First-principles data

GGA-PBEsol gives rutile-type ZrO2 a volume per atom of 12.7 Å³/atom. When ZrO2 (P21/c) is measured, the volume is 11.72 Å³/atom (diffraction).
DFT-LDA gives Al2GeSe (I-42d) a ΘD (elastic) of 353.5 K.